Computed values

crystal  space group  case  functional  formation energy [eV per atom]  measured
zirconium titanium boride ZrTi₃B₈  P6/mmm, hexagonal  -  r2SCAN meta-GGA  -1.09  -
BiCuO2  P21/m  -  r2SCAN meta-GGA  -0.97  -
sodium gallium vanadium oxide Na₃GaV₂O₄  C2/m, monoclinic  -  r2SCAN meta-GGA  -1.90  -
yttrium palladium oxide Y₂Pd₂O₇  Fd3̄m, cubic  -  r2SCAN meta-GGA  -2.15  -
Ba₆Ga₂N₄O₃  P1̄, triclinic  -  r2SCAN meta-GGA  -1.42  -
Ge₃LiN₄  Pbca, orthorhombic  -  r2SCAN+rVV10  -0.40  -
GeSbSe  C2/m, monoclinic  -  rev-vdW-DF2  -0.06  -
KLaCd2Te4  P-3m1  -  r2SCAN+rVV10  -1.08  -
Ho2ZnIn3  P3m1  -  r2SCAN meta-GGA  -0.54  -
Ti3Ag  Pm-3m  -  r2SCAN+rVV10  0.10  -
lanthanum oxide LaO  Fm3̄m, cubic  -  DFT (PBEsol)  -2.94  -
ζ-V2O5  C2/m  -  r2SCAN+U  -2.26  V2O5 (Pmmn): formation enthalpy = -1551 kJ/mol (powder, 298 K, standard enthalpy quoted from the CRC Handbook)
INSeSnTh  Pmmn, orthorhombic  -  HSE06 hybrid DFT  -1.31  -
AgClF₃HSr₃  Imm2, orthorhombic  -  r2SCAN meta-GGA  -2.65  -
intermetallic TiNb₂  I4/mmm, tetragonal  -  r2SCAN meta-GGA  0.06  -
CaRuO3  Pnma  -  r2SCAN meta-GGA  -2.08  -
As₂S₂Te  Pnn2, orthorhombic  -  r2SCAN+rVV10  -0.11  -
hafnium tantalum antimonide HfTa₂Sb  Cmcm, orthorhombic  -  r2SCAN+rVV10  -0.34  -
Ba₄Ga₂H₂Li₂P₄S₂Sr  Pc, monoclinic  -  r2SCAN meta-GGA  -1.22  -
potassium lutetium molybdenum oxide KLuMo₂O₈  Pbcn, orthorhombic  -  r2SCAN meta-GGA  -2.62  -
intermetallic Re₈OsPt  Pm, monoclinic  -  r2SCAN meta-GGA  -0.10  -
cobalt tungsten telluride CoWTe₄  P6₃/mmc, hexagonal  -  r2SCAN+rVV10  -0.10  -
cobalt titanium nitride Co₃Ti₁₅N₁₁  P4/mmm, tetragonal  -  r2SCAN meta-GGA  -1.57  -
GeMgNa₂Te₄  I4̄, tetragonal  -  r2SCAN meta-GGA  -0.72  -
lithium strontium lanthanum oxide Li₃Sr₃La₅O₁₂  Pm, monoclinic  -  HSE06 hybrid DFT  -2.98  -
copper nickel vanadium oxide CuNiVO₄  Cmcm, orthorhombic  -  r2SCAN meta-GGA  -1.73  -
technetium ruthenium silicide TcRuSi  Pnma, orthorhombic  -  r2SCAN meta-GGA  -0.39  -
Cs2Au6Br  P-3  -  optB86b-vdW  -0.46  -
scandium beryllium carbide Sc₂Be₄C₅  C2/m, monoclinic  -  r2SCAN meta-GGA  -0.31  -
ruthenium beryllium silicide RuBe₄Si  F4̄3m, cubic  -  r2SCAN meta-GGA  -0.39  -
Ag₃As₁₂Ge₃KSi₃Sn₄  C2, monoclinic  -  r2SCAN+rVV10  -0.08  -
intermetallic AgAuBe₄  Pmn2₁, orthorhombic  treated as non-magnetic  r2SCAN meta-GGA  0.08  -